Calculated properties

Within DFT-r2SCAN, ZrReS3Te [P3m1] (-1.2% biaxial strain in the (0001) plane) is found to have a theoretical VBM–CBM gap of 0.0 eV.

Within DFT-PBE, simple cubic antimony is found to have an average electron speed at the Fermi level of 15.63 10⁵ m/s.

ordered W0.8Mo0.2N [P-6m2] was studied in MACE-MPA-0 (machine-learned potential), where its elastic modulus C44 equals 189.7 GPa, its isotropic Poisson ratio (VRH) equals 0.307, its longitudinal acoustic velocity (polycrystalline average) equals 7.065 km/s, its transverse elastic wave velocity in the polycrystal equals 3.729 km/s and its Debye temperature from elastic constants equals 578.8 K.

Within DFT (LDA), MnPS3 [C2/m] (-1% biaxial strain in the (001) plane) is found to have a maximum spin magnetic moment on a single atom of 3.828 Bohr magnetons, a strain-induced change in total energy of 2.033 meV per atom and an average of the two in-plane principal stresses (tension taken as positive) of -1.516 GPa. Experimentally, unstrained MnPS3 (C2/m) has an ordered moment of 4.43 μB (for Mn, by neutron diffraction).

Al1 N2 Y1 [P3m1] was studied in AM05, where its theoretical VBM–CBM gap equals 1.9 eV.

Within DFT-r2SCAN, WTi3Si4 [Pm] is found to have a cell volume per atom of 14 Å^3/atom.

Li1 Rh1 [P-6m2] ((0001)-plane biaxial strain: -1%) was studied in SevenNet-l3i5 (machine-learned potential), where its lowest optical-branch frequency at the BZ center (negative for an imaginary mode) equals 124.2 cm-1.

Within DFT-r2SCAN, Mo1 N2 Zr1 [P63/mmc] (with the lattice vectors of MoRuN2) is found to have an average nearest-neighbour interatomic distance of 2.126 angstrom and a ⟨dNN⟩ (Zr site, 6-fold coordination) of 2.246 angstrom.